{"formula": "cubic LiFeRh2", "sg": "Fm-3m", "xc": "r2SCAN", "shear modulus [GPa]": 78, "Young's modulus [GPa]": 202}
{"formula": "tetragonal BaSb2Te4", "sg": "I-42d", "case": "(1 0 3) facet", "xc": "r2SCAN", "remark": "perhaps lowered by a distortion", "surface energy [J/m²]": 0.21}
{"formula": "rhombohedral Fe2AlC", "sg": "R-3m", "xc": "PBEsol", "volume [Å³ per atom]": 10.3}
{"formula": "trigonal CoCr3Te6", "sg": "P-31c", "xc": "r2SCAN", "volume [Å³ per atom]": 24.3}
{"formula": "tetragonal BaCaSi", "sg": "P4/nmm", "xc": "r2SCAN+rVV10", "volume [Å³ per atom]": 33.3}
{"formula": "rhombohedral V3WTe7Se", "sg": "R3m", "xc": "r2SCAN+rVV10", "remark": "the magnetic order is undecided", "net magnetic moment [μB per atom]": 0.08}
{"formula": "hexagonal Zr2Re3Zn", "sg": "P6_3/mmc", "xc": "r2SCAN", "density [g/cm³]": 13.12, "cohesive energy [eV/atom]": 6.31, "states at Fermi level [per eV per atom]": 0.49}
{"formula": "orthorhombic ruthenia", "sg": "Pbcn", "experiment": "RuO2 (P42/mnm): formation enthalpy = -313.5 kJ/mol, or -1.083 eV/atom (298.15 K, solid-electrolyte emf with measured heat capacities)", "xc": "r2SCAN", "formation energy [eV per atom]": -1.14}
{"formula": "tetragonal NbMn2", "sg": "I4/mmm", "case": "no spin", "xc": "r2SCAN+rVV10", "theoretical band gap [eV]": 0.00}
{"formula": "Sr2CrOsO6", "sg": "C2/m", "xc": "r2SCAN+U", "bulk modulus [GPa]": 150}
{"formula": "trigonal Ni2Cr3Te6", "sg": "P-31m", "xc": "r2SCANh", "theoretical band gap [eV]": 0.00}
{"formula": "monoclinic U2TiC2", "sg": "P2/c", "xc": "r2SCAN", "remark": "the magnetic order is undecided", "largest atomic moment [μB]": 0.55, "magnetisation [T]": 0.00, "size of the spin polarisation at Fermi level [%]": 0.00, "lead of parallel spins over the best other order [meV per magnetic atom]": -2}
{"formula": "Cu5FeSc5CrO13", "sg": "P3m1", "xc": "r2SCAN+U", "gain of the lowest order found, collinear or not, over the try's own [meV per magnetic atom]": 9.5, "gain of a non-collinear order with the crystal held [meV per magnetic atom]": 12.1, "angle between the nearest spins that lie on no one line [°]": 120, "gain of a non-collinear order over the lowest collinear one [meV per magnetic atom]": 9.5, "gain of a non-coplanar order over the lowest flat or collinear one [meV per magnetic atom]": 0.0, "lead of the lowest order, collinear or not, over parallel spins [meV per magnetic atom]": 151}
{"formula": "monoclinic SbSe2", "sg": "C2/m", "case": "no spin", "xc": "r2SCAN+rVV10", "volume [Å³ per atom]": 28.4}
{"formula": "rhombohedral Ag3As2", "sg": "R-3m", "xc": "r2SCAN+rVV10", "density [g/cm³]": 7.01, "energy above competing phases [meV/atom]": 243, "cohesive energy [eV/atom]": 2.88, "states at Fermi level [per eV per atom]": 0.43}
{"formula": "MgMn2CSb", "sg": "P4/mmm", "xc": "r2SCAN", "volume [Å³ per atom]": 15.4}